First-principles data

Calculations on intermetallic InBi (space group No. 129) (shear strain of +1.5% between the [100] and [001] directions) with DFT (PBEsol) (remark: without LO-TO splitting) yield an ω_max(Γ) of 117 cm⁻¹.
With hybrid DFT (HSE06), we obtain for the potassium sodium titanium telluride K2Na2TiTe4 (space group No. 21) (remark: without LO-TO splitting) an ω_max(Γ) of 292 cm⁻¹.
With DFT (PBEsol), we obtain for the strontium magnesium gold silicide SrMgAu2Si2 (space group No. 164) (remark: without LO-TO splitting) an ω_max(Γ) of 282 cm⁻¹.
With DFT (r2SCAN), we obtain for intermetallic FeCu2Ga4 (space group No. 139) (at the lattice parameters of FeCu2Al4) (remark: without LO-TO splitting) an ω_max(Γ) of 294 cm⁻¹.
Calculations on intermetallic TiNbNi (space group No. 46) with DFT (PBEsol) (remark: without LO-TO splitting) yield an ω_max(Γ) of 329 cm⁻¹.
With MACE-MPA-0 (machine-learned potential), we obtain for Cs3Au3P2 (space group R-3m) (+2.25% uniaxial strain along [11-20], other dimensions held) (remark: without LO-TO splitting) an ω_max(Γ) of 305 cm⁻¹.
Calculations on SrPbSb2O4Cl2 (space group No. 38) with MACE-MPA-0+D3(BJ) (machine-learned potential) (remark: without LO-TO splitting) yield an ω_max(Γ) of 577 cm⁻¹.
Calculations on Sn2Ge5Pb (space group No. 160) with DFT (PBEsol) (remark: without LO-TO splitting) yield an ω_max(Γ) of 259 cm⁻¹.
Calculations on the strontium lutetium silver fluoride Sr2LuAgF8 (space group No. 139) with DFT (r2SCAN) (remark: without LO-TO splitting) yield an ω_max(Γ) of 429 cm⁻¹.
Calculations on the cadmium copper vanadium oxide CdCuVO4 (space group No. 8) with PET-OMat-S (machine-learned potential) (remark: without LO-TO splitting) yield an ω_max(Γ) of 746 cm⁻¹.
With PET-OMat-S (machine-learned potential), we obtain for intermetallic CaPdGa2Sn (space group No. 107) (remark: without LO-TO splitting) an ω_max(Γ) of 180 cm⁻¹.
With hybrid DFT (HSE06), we obtain for the lead sulfide Pb6S5 (space group No. 12) (remark: without LO-TO splitting) an ω_max(Γ) of 228 cm⁻¹.
Calculations on intermetallic Cu3CeBi2 (space group No. 164) with PET-OMat-S (machine-learned potential) (remark: without LO-TO splitting) yield an ω_max(Γ) of 136 cm⁻¹.
With PET-OMAD-S (machine-learned potential), we obtain for SnGeSi4 (space group No. 44) (remark: without LO-TO splitting) an ω_max(Γ) of 457 cm⁻¹.
Calculations on hexagonal diamond Si (-1% (11-20) biaxial strain) with DFT (LDA) (remark: without LO-TO splitting) yield an ω_max(Γ) of 514 cm⁻¹. As measured, unstrained Si (4-layer polytype, P63/mmc) has a highest zone-centre phonon of 516 cm⁻¹ (powder, Raman at room temperature).
With rVV10, we obtain for Sn4TiS4Se6 (space group No. 156) (remark: without LO-TO splitting) an ω_max(Γ) of 307 cm⁻¹.
With DFT (PBEsol), we obtain for ordered Rb0.8Cs0.2H (space group No. 166) (remark: without LO-TO splitting) an ω_max(Γ) of 732 cm⁻¹.
Calculations on intermetallic TiPd2 (space group No. 139) with PET-MAD-S 1.6 (machine-learned potential) (remark: without LO-TO splitting) yield an ω_max(Γ) of 216 cm⁻¹.
With DFT (PBEsol), we obtain for ordered Ge0.25Si0.75 (space group No. 164) (remark: without LO-TO splitting) an ω_max(Γ) of 491 cm⁻¹. Experiment gives Ge0.25Si0.75 (diamond-type random alloy, Fd-3m) a highest zone-centre phonon of 502 cm⁻¹ (film, 300 K, Raman scattering).
Calculations on ordered Cd0.5Zn0.5SnO3 (space group No. 146) (at the lattice parameters of CoZnSn2O6) with MACE-MPA-0 (machine-learned potential) (remark: without LO-TO splitting) yield an ω_max(Γ) of 638 cm⁻¹.
With DFT (r2SCAN), we obtain for the cesium gold iodide Cs2AuI (space group No. 160) (remark: without LO-TO splitting) an ω_max(Γ) of 68 cm⁻¹.
Calculations on CsCl-type IrAl (+2.25% (110) biaxial strain) with MACE-MPA-0 (machine-learned potential) (remark: without LO-TO splitting) yield an ω_max(Γ) of 262 cm⁻¹.
With rVV10, we obtain for ZnAsS3 (space group C2/m) (+1.5% biaxial strain in the (001) plane) (remark: without LO-TO splitting) an ω_max(Γ) of 372 cm⁻¹.
With MACE-MPA-0 (machine-learned potential), we obtain for Mg3Cu2In (space group P4/mmm) (remark: without LO-TO splitting) an ω_max(Γ) of 244 cm⁻¹.